Simulation summary

Ti2Si3C5 [R3m] | PET-OMAD-S (machine-learned potential) | lowest zone-center optical phonon frequency (negative if imaginary): 83.95 cm⁻¹ | Tr(κ_L)/3 at room temperature: 74.64 W/m-K | κ_L perpendicular to c at room temperature: 101.0 W/m-K | phonon thermal conductivity along the c-axis at room temperature: 21.88 W/m-K | κ_l,avg (300 K, no isotope scattering): 82.38 W/m-K
D022 NbAl3 | PET-OMAD-S (machine-learned potential) (remark: without LO-TO splitting) | top zone-centre optical mode: 337 cm⁻¹
Nb4GeC2Sb [P-6m2] | PET-OMAD-S (machine-learned potential) (remark: without LO-TO splitting) | top zone-centre optical mode: 607 cm⁻¹
TaCo2 [P-1] | SevenNet-0 (machine-learned potential) | mean atomic volume: 13 Å^3/atom [measured: TaCo2 (Fd-3m): volume = 12.59 Å³/atom (diffraction)]
AlN [R3m] | DFT-r2SCAN | mean atomic volume: 10 Å^3/atom [measured: AlN (P63mc): volume = 10.43 Å³/atom (diffraction)]
Hg2CdZnO4 [I-42m] | DFT-PBEsol | mean atomic volume: 15 Å^3/atom
ZrNbMo [P3m1] | DFT-r2SCAN | mean atomic volume: 19 Å^3/atom
Sc2HfIr2 [P-3m1], +1.5% uniaxial strain along [11-20] | PET-MAD-S 1.6 (machine-learned potential) | lowest zone-center optical phonon frequency (negative if imaginary): 114.1 cm⁻¹
WInO4 [Cmmm], +3% biaxial strain in the (001) plane | DFT-PBEsol | mean atomic volume: 12 Å^3/atom
AuCu4In [P3m1] | r2SCAN+SOC | ΔE_f: 0.2 eV per atom
cubic InN, +1.6% biaxial strain in the (001) plane, other dimensions held | DFT-r2SCAN | elastic strain energy: 6.659 meV per atom | average in-plane stress (σ_xx + σ_yy)/2 (tensile > 0): 4.431 GPa
PbZn3Se2Te2 [Amm2], on the lattice of PbCd3Se2Te2 | DFT-HSE06 | theoretical energy band gap: 1.5 eV
GaScIn2N4 [Cmmm] | r2SCAN+D3(BJ)-ATM+SOC | ΔE_f: -0.5 eV per atom
RuPtAl2 [Pmmm] | DFT (LDA) | electronic DOS in a window of about ±0.2 eV centered on the Fermi energy: 0.217 states/eV per atom | average v_F: 7.522 10⁵ m/s
Mg3HgS3Te [Pmm2] | DFT (LDA) (remark: doubtful) | orientationally averaged effective hole mass (harmonic average): 0.527 m0
cubic BaFeO3 [Pm-3m], at 3 GPa | DFT-PBEsol | lowest zone-center optical phonon frequency (negative if imaginary): 180.6 cm⁻¹
BaLuO6Cl [P312] | DFT-PBEsol | average electron effective mass: 0.60 m0
LaLu2Ga2 [I4/mmm] | DFT-r2SCAN | ΔE_f: -0.5 eV per atom
zinc-blende ZnSe [F-43m] | PBEsol+U | mean atomic volume: 23 Å^3/atom [measured: volume = 22.55 Å³/atom (diffraction)]
Y2Zn4AlGa3 [C222] | PET-OMat-S (machine-learned potential) | ΔE_f: -0.4 eV per atom
In4GaSb5 [I-4] | DFT-HSE06 | theoretical energy band gap: 0.3 eV [measured: Ga0.2In0.8Sb (alloy, F-43m): band gap = 0.23 eV (polycrystal, 300 K, electrical and optical)]
Mg3CdS4 [R-3m] | DFT-PBEsol (remark: without LO-TO splitting) | top zone-centre optical mode: 374 cm⁻¹
BaCuZn2 [R-3m] | DFT-PBEsol | mean atomic volume: 23 Å^3/atom
In2Ga2PSbAsN [Pm] | r2SCAN+SOC | formation energy referenced to the Pm phases of In2Ga2PSbAs2 and In2Ga2PSbN2: 41.90 meV per atom
La2Co4SbAs3 [Amm2] | SevenNet-0 (machine-learned potential) | bulk modulus B: 75 GPa
wurtzite MgSe, +1.5% uniaxial strain along [1-100] | DFT (LDA) | theoretical lowest direct band-gap energy E_dir: 2.505 eV [measured: unstrained MgSe (zinc blende, F-43m): band gap = 4.05 eV (300 K)]
RbLaSeTe [R3m] | DFT-r2SCAN | theoretical energy band gap: 2.1 eV
TaNbSi2C4 [P3m1], -3% biaxial strain in the (10-10) plane | DFT (LDA) (remark: doubtful) | electronic DOS in a window of about ±0.2 eV centered on the Fermi energy: 0.334 states/eV per atom
GaAsO3 [R3m] | DFT-r2SCAN | theoretical lowest direct band-gap energy E_dir: 4.150 eV
PbSnTe2 [R3m], -1.2% uniaxial strain along [1-100] | CHGNet 0.3.0 (machine-learned potential) | elastic strain energy: -0.688 meV per atom | axial stress under uniaxial loading (tensile positive): -0.118 GPa
Co2WSi6 [C222] | DFT-r2SCAN | lowest zone-center optical phonon frequency (negative if imaginary): -42.07 cm⁻¹
Ti2Pd2Ni2InAl [P-4m2] | PET-OMat-S (machine-learned potential) (remark: without LO-TO splitting) | top zone-centre optical mode: 293 cm⁻¹